DFT results

- orthorhombic ZrCdCs2S4 (Fddd): r²SCAN+rVV10 nearest-neighbour bond length d(Zr–S) 2.41 angstrom, nearest-neighbour bond length d(Cd–S) 2.55 angstrom, nearest-neighbour bond length d(Cs–S) 3.67 angstrom
- hexagonal Ce5Na3Cl18 (P-6): r²SCAN+U nearest-neighbour bond length d(Na–Cl) 2.80 angstrom, nearest-neighbour bond length d(Ce–Cl) 2.84 angstrom
- rhombohedral CdMgTl2Br6 (R-3): DFT-HSE06 computed direct band gap 3.63 eV, computed band gap with SOC 3.22 eV, computed direct gap Eg,dir with spin-orbit coupling included 3.54 eV
- cubic Co21W2B6 (Fm-3m): DFT-r2SCAN computed band gap with SOC 0.00 eV
- cubic Pt4MgY (F-43m): DFT-r2SCAN imaginary dielectric function ε2 (interband only) at 0.5 eV 27, imaginary dielectric function ε2 (interband only) at 0.75 eV 65, imaginary dielectric function ε2 (interband only) at 1 eV 57, imaginary dielectric function ε2 (interband only) at 1.25 eV 24, imaginary dielectric function ε2 (interband only) at 1.5 eV 19, imaginary dielectric function ε2 (interband only) at 2 eV 19
- triclinic C12H16Br2CuN4O2 (P-1): r²SCAN+rVV10 volume 10.1 Å^3/atom [experiment: volume 10.48 Å³/atom (130 K, diffraction)]
- trigonal GaNiCuF6 (P-31c): r²SCAN+U mean Bader effective charge QB of Cu 0.89 e, mean Bader effective charge QB of Ni 1.47 e, mean Bader effective charge QB of Ga 2.18 e, mean Bader effective charge QB of F -0.76 e
- Li2Cr(PO4)2 (Cc): r²SCAN+U onset of opposite-spin states below the top of the valence band 0.61 eV, onset of opposite-spin states above the bottom of the conduction band 2.10 eV